At the hybrid DFT (HSE06) level, ferroelectric LiNbO3 [R3c] shows a computed band-gap energy of 4.94 eV. Experimentally, LiNbO3 (R3c) has an optical gap of 3.72 eV (single crystal, nominally pure, congruent composition (Li-deficient), optical transmission edge).
At the HSE06@PBE level, orthorhombic Sn2GeSiO8 [Cmm2] shows a computed band-gap energy of 3.31 eV.
According to DFT (PBE), In4AsN3 [P-43m] has a computed band-gap energy of 0.00 eV.
At the DFT (PBEsol) level, the (11-20) face of trigonal CdZnSSe [P3m1] (film thickness 8.0 Å) shows a computed band-gap energy of 1.86 eV. In experiments on Cd0.5Zn0.5S0.5Se0.5 (wurtzite, P63mc), the band gap is 2.45 eV (film, 300 K, optical transmission).